| crystal | symmetry | system | theory | remark | result | lab value |
|---|---|---|---|---|---|---|
| elpasolite Cs$_2$LiYCl$_6$ | Fm-3m, #225 | +1% biaxial strain in the (110) plane, other dimensions held | DFT (PBE) | - | mean NN distance 2.876 Å; shortest Y–X distance (X in the first shell) 2.653 Å; distance from Y to its farthest first-shell neighbor 2.653 Å | - |
| scandium indium aluminum nitride Sc$_2$InAlN$_4$ | Cm, #8 | - | PET-OMat-S (machine-learned potential) | - | ΔH$_f$ -1.1 eV atom⁻¹ | - |
| RuIrO4 | Cmmm | -2.4% biaxial strain in the (010) plane | MACE-MPA-0 (machine-learned potential) | - | strain energy 21.43 meV per atom; avg. in-plane stress (+ = tension) -13.44 GPa | - |
| hafnium tin oxide HfSnO$_4$ | Cmmm, #65 | +1% biaxial strain in the (001) plane | PET-OMat-S (machine-learned potential) | - | volume per atom 13 Å3/atom | - |
| MnPS$_3$ | C2/m, #12 | -1.6% biaxial strain in the (001) plane | rev-vdW-DF2 | - | maximum spin magnetic moment on a single atom 4.126 μB; strain energy 4.572 meV per atom; avg. in-plane stress (+ = tension) -2.239 GPa | unstrained MnPS3 (monoclinic layered, antiferromagnetic, C2/m): ordered moment = 4.43 μB (for Mn, neutron powder diffraction) |
| scandium titanium oxide Sc$_2$Ti$_2$O$_7$ | C2/m, #12 | +0.75% uniaxial strain along [100] | rigid-ion Morse (force field) | - | strain energy 0.296 meV per atom; σ (uniaxial, tension positive) 0.954 GPa | - |
| molybdenum chromium selenide MoCrSe$_6$ | Pm, #6 | - | rVV10 | - | volume per atom 29 Å3/atom | - |
| strontium scandium carbide SrScC$_4$ | C2/m, #12 | - | PET-OMat-S (machine-learned potential) | - | bulk modulus B$_0$ 80 GPa | - |
| HfSSe | P2$_1$/m, #11 | - | DFT (LDA) | - | shear modulus (VRH average) 32.03 GPa; E$_{Hill}$ 77.74 GPa; Hill-averaged Poisson ratio 0.213 | - |
| GeSi3 | R3m | -1.2% uniaxial strain along [0001] | DFT (PBEsol) | - | conduction-band effective mass 0.28 mₑ | - |
| C11b Zr$_2$Pd | - | - | optB88-vdW | - | elastic stiffness constant C$_{13}$ 106.6 GPa; elastic stiffness constant C$_{33}$ 152.1 GPa; elastic stiffness constant C$_{44}$ 62.17 GPa; Hill-averaged Poisson ratio 0.335; isotropic aggregate V$_P$ 4.926 km s⁻¹; polycrystalline shear wave velocity 2.454 km s⁻¹ | - |
| 3R-MoSe$_2$ | - | -3% biaxial strain in the (0001) plane, other dimensions held | PBE+D3(BJ) | - | mean NN distance 2.508 Å; shortest Se–X distance (X in the first shell) 2.507 Å; distance from Se to its farthest first-shell neighbor 2.509 Å | - |
| CdSn5O6 | P4mm | - | rev-vdW-DF2 | doubtful: the gap is so narrow that the bands may be inverted | conduction-band effective mass 1.22 mₑ | - |
| K2MgTiO4 | Pmm2 | - | DFT (PBEsol) | - | calculated lowest direct bandgap 0.629 eV | - |
| wurtzite MgTe | P6$_3$mc, #186 | started as Cmc21 | DFT (PBE) | - | static dielectric constant κ 8 | static permittivity = 6.1 (β, wurtzite) |
| GaAl3O6 | Cm | -2% biaxial strain in the (100) plane | DFT (PBE) | - | volume per atom 10 Å3/atom | - |